crystal, symmetry, case, method, remark, result, lab value
orthorhombic W₂MoSi₆ (tungsten molybdenum silicide), No. 69, "(110) surface plane, film thickness 3.9 Å", PBEsol, -, density of states within about 0.2 eV of the Fermi energy 0.508 states/eV per atom, -
D019 Ni₃Sn(0001) slab, -, film thickness 8.4 Å, PBEsol, doubtful, density of states within about 0.2 eV of the Fermi energy 0.924 states/eV per atom, -
Ta-Mo compound TaMo, -, "slab cut parallel to the (010) plane, t_film ≈ 14 Å, surface ∥ parent {110}_cubic, outermost Ta → Ti", BLYP, -, density of states within about 0.2 eV of the Fermi energy 0.969 states/eV per atom, -
monoclinic HfNiGeSi(010) slab, No. 11, film thickness 3.7 Å, LDA, -, density of states within about 0.2 eV of the Fermi energy 0.777 states/eV per atom, -
α-iron(111) slab, -, film thickness 6.6 Å, PBE, doubtful, density of states within about 0.2 eV of the Fermi energy 1.165 states/eV per atom; spin polarization ratio near the Fermi energy -15.27 %, -
orthorhombic Ti₂CrN₃ (titanium chromium nitride), No. 71, "(010) surface plane, film thickness 8.3 Å", optB86b-vdW, -, density of states within about 0.2 eV of the Fermi energy 0.393 states/eV per atom; spin polarization ratio near the Fermi energy -22.45 %; highest spin moment of any atom 2.585 Bohr magnetons, -
body-centered cubic niobium(001) slab, -, film thickness 14.7 Å, WC, -, density of states within about 0.2 eV of the Fermi energy 1.154 states/eV per atom, -
orthorhombic MnRuP₂ (manganese ruthenium phosphide), No. 26, "(010) surface plane, film thickness 6.1 Å", r2SCAN+rVV10, -, density of states within about 0.2 eV of the Fermi energy 0.583 states/eV per atom; spin polarization ratio near the Fermi energy -25.40 %; highest spin moment of any atom 2.470 Bohr magnetons, -
orthorhombic TaNb₂CN₂(010) slab, No. 44, film thickness 4.4 Å, r2SCAN, -, density of states within about 0.2 eV of the Fermi energy 0.241 states/eV per atom, -
fluorite-type platinum dialuminide(111) slab, -, film thickness 17.0 Å, PBE, -, density of states within about 0.2 eV of the Fermi energy 0.416 states/eV per atom, -
PtNi2, Immm, "(001) surface, 7.7 Å film", PBE, -, density of states within about 0.2 eV of the Fermi energy 1.658 states/eV per atom; spin polarization ratio near the Fermi energy -72.79 %; highest spin moment of any atom 0.835 Bohr magnetons, -
FeCoAs2, Pmn21, "(100) surface, 5.1 Å film", PBE, doubtful, density of states within about 0.2 eV of the Fermi energy 1.197 states/eV per atom, -
tetragonal Sr-Al compound SrAl₄(100) slab, No. 139, film thickness 8.9 Å, RPBE, doubtful, density of states within about 0.2 eV of the Fermi energy 0.418 states/eV per atom, -
tetragonal titanium diantimonide(101) slab, No. 140, film thickness 6.5 Å, r2SCAN, -, density of states within about 0.2 eV of the Fermi energy 0.567 states/eV per atom, -
monoclinic tetratantalum hafnium pentacarbide(100) slab, No. 12, film thickness 18.2 Å, PBEsol, -, density of states within about 0.2 eV of the Fermi energy 0.330 states/eV per atom, -
Hg-In compound HgIn, -, "slab cut parallel to the (112̄0) plane, ≈7 Å thick, Hg → Pb substitution at the outermost Hg sites", PBE, doubtful, density of states within about 0.2 eV of the Fermi energy 0.417 states/eV per atom, -
orthorhombic Ta-Mo compound TaMo₂(100) slab, No. 69, film thickness 7.9 Å, r2SCAN, -, density of states within about 0.2 eV of the Fermi energy 1.015 states/eV per atom, -
hcp Ni, P63/mmc, -, LDA, -, density of states within about 0.2 eV of the Fermi energy 1.952 states/eV per atom; spin polarization ratio near the Fermi energy -81.79 %; highest spin moment of any atom 0.575 Bohr magnetons, "Ni (Fm-3m): ordered moment 0.6 μB (for Ni, reduced to saturation at 0 K)"
tetragonal ordered Zn₀.₅Cd₀.₅O(110) slab, No. 123, film thickness 6.9 Å, PBE, -, density of states within about 0.2 eV of the Fermi energy 0.055 states/eV per atom, -
vulcanite (copper monotelluride), -, "free-standing 2D crystal, 4-layer", r2SCAN+D4, -, density of states within about 0.2 eV of the Fermi energy 0.357 states/eV per atom, -
tetragonal tantalum disilicide(001) slab, No. 139, film thickness 16.3 Å, PBEsol, -, density of states within about 0.2 eV of the Fermi energy 0.300 states/eV per atom, -
orthorhombic WHfO₄ (tungsten hafnium oxide), No. 47, "(100) surface plane, film thickness 7.6 Å", optB86b-vdW, -, density of states within about 0.2 eV of the Fermi energy 0.275 states/eV per atom, -
TaW, Cmmm, -, LDA, -, density of states within about 0.2 eV of the Fermi energy 0.657 states/eV per atom; mean carrier speed at the Fermi energy 7.142 10⁵ m/s, -
MnSn2, I4/mcm, "(101) surface, 8.2 Å film", PBEsol, -, density of states within about 0.2 eV of the Fermi energy 0.623 states/eV per atom; spin polarization ratio near the Fermi energy -22.71 %; highest spin moment of any atom 2.657 Bohr magnetons, -